crystal & symmetry & system & theory & remark & result & measured \\
\hline
antiperovskite La$_3$SnC & - & - & the Boltzmann equation for a metal (r²SCAN, scaled by Ziman's formula, with PBEsol's spin-orbit correction) & - & phonon-limited resistivity at 77 K by Ziman's formula in r2SCAN, with any correction for spin-orbit coupling 16.50 μΩ cm & - \\
Ti$_2$MoTl & P4/mmm, No. 123 & - & r2SCAN meta-GGA & - & density 9.32 g/cm³; energy above competing phases -50 meV/atom; cohesive energy 4.41 eV/atom; states at Fermi level 0.42 per eV per atom & - \\
sodalite-type Sr$_4$Al$_6$O$_{12}$S & - & - & r2SCAN meta-GGA & - & volume 17.3 Å³/atom & - \\
pyrochlore Y2Ge2O7 & Fd-3m & - & r²SCAN+U & - & bulk modulus 216 GPa & - \\
LuCu$_4$In & P6$_3$mc, No. 186 & (11$\bar{2}$3) face & r2SCAN meta-GGA & - & surface energy 1.63 J/m2 & - \\
Sc4CP2 & R-3m & - & r2SCAN meta-GGA & only rough, in a semimetal & ratio of the second-greatest to the greatest of the three principal plasma energies 1 & - \\
Y$_2$Rh$_3$In & R$\bar{3}$m, No. 166 & - & r2SCAN meta-GGA & - & net moment 0.00 μB/atom & - \\
FeCoB$_2$ & Pmc2$_1$, No. 26 & - & r2SCAN meta-GGA & - & shear modulus 155 GPa; Young's modulus 392 GPa & - \\
Er$_4$GaTe$_3$ & Cmmm, No. 65 & - & r²SCAN+rVV10 & - & density 8.45 g/cm³; energy above competing phases 13 meV/atom; states at Fermi level 0.30 per eV per atom & - \\
AgZn$_2$GaO$_4$ & I$\bar{4}$2m, No. 121 & - & r2SCAN meta-GGA & - & density 6.15 g/cm³; energy above competing phases 79 meV/atom; cohesive energy 3.95 eV/atom & - \\
ordered Ga$_{0.25}$Al$_{0.75}$P & P$\bar{4}$3m, No. 215 & - & r²SCAN+rVV10 & - & energy of formation -0.67 eV/atom & - \\
AlSi$_3$C$_3$N & Pm, No. 6 & - & r2SCAN meta-GGA & - & energy of formation -0.57 eV/atom & - \\
tetragonal TbFe₂Ge₂ & I4/mmm & (001) surface & r2SCAN meta-GGA & - & surface energy 1.64 J/m2 & - \\
Li$_2$SiS$_3$ & Cmc2$_1$, No. 36 & - & HSE06+D3 & - & energy of formation -1.22 eV/atom & - \\
Fe$_3$GaSi$_2$ & P6/mmm, No. 191 & (30$\bar{3}$1) face & r2SCAN meta-GGA & - & work function 4.55 eV & - \\
PtSnO4 & Cmmm & - & HSE06 hybrid DFT & - & volume 11.4 Å³/atom & - \\
ScNb$_2$O$_6$ & P2$_1$/c, No. 14 & - & r2SCAN meta-GGA & - & shear modulus 95 GPa; Young's modulus 247 GPa & - \\
ZnAlSbTe & R3m, No. 160 & - & HSE06 hybrid DFT & - & net moment 0.00 μB/atom & - \\
KTaO(P$_2$O$_7$) & P2$_1$/c, No. 14 & - & r2SCAN meta-GGA & - & energy of formation -2.63 eV/atom & - \\
HgSb$_2$ & P$\bar{3}$m1, No. 164 & - & r2SCAN meta-GGA & - & phonon-limited resistivity at 300 K along the best direction in r2SCAN 28.69 μΩ cm & - \\
In$_2$V$_2$O$_7$ & Fd$\bar{3}$m, No. 227 & - & r2SCAN meta-GGA & - & density 6.18 g/cm³; energy above competing phases 87 meV/atom; cohesive energy 5.29 eV/atom & - \\
wurtzite-derived Mg$_2$PN$_3$ & - & - & Boltzmann equation in r²SCAN & - & share of the lattice thermal conductivity that is tunnelling between modes at 300 K by the Boltzmann equation in r2SCAN 1.50 %; ratio of the best direction's lattice thermal conductivity to the worst's at 300 K by the Boltzmann equation in r2SCAN 1.38; lattice thermal conductivity in its worst direction at 300 K by the Boltzmann equation in r2SCAN 22.15 W/(m K); mean width of the phonons, as a share of their frequency, at 300 K by the Boltzmann equation in r2SCAN 0.90 %; mean lattice thermal conductivity in r2SCAN at 300 K 27.0 W/(m K) & - \\
Ag$_3$Hg$_2$In$_3$Te$_8$ & P$\bar{4}$, No. 81 & - & r²SCANh & - & calculated band gap 0.73 eV & - \\
NaSbS$_2$ & C2/c, No. 15 & - & HSE06+D3 & - & calculated band gap 1.10 eV & band gap 1.73 eV (monoclinic, powder, 300 K, UV-Vis diffuse reflectance) \\
Ba$_2$Ag$_2$HfSe$_5$ & C2/m, No. 12 & - & r²SCAN+rVV10 & - & volume 26.3 Å³/atom & - \\
TlInS$_2$-III & - & - & r²SCAN's bands fitted to HSE06's (with spin-orbit coupling) & - & band gap of the bands used, in HSE06 with spin-orbit coupling 0.74 eV & - \\
MgGaF$_5$ & C2/c, No. 15 & - & r²SCAN0 & - & energy of formation -3.35 eV/atom & - \\
CsCdAsO$_4$ & P2$_1$/m, No. 11 & (001) face & r2SCAN meta-GGA & - & ionization energy 4.57 eV & - \\
Y$_3$Au$_7$Si$_4$ & C2/m, No. 12 & - & r2SCAN meta-GGA & - & net moment 0.00 μB/atom & - \\
ScVO$_4$ & Cmcm, No. 63 & - & r2SCAN meta-GGA & - & net moment 0.00 μB/atom & - \\
NaNi(SO$_4$)F & C2/c, No. 15 & - & r²SCAN+U & - & energy of formation -1.92 eV/atom & - \\
Na3CuFe2O6 & C2/m & - & r²SCAN+U & - & volume 10.4 Å³/atom & - \\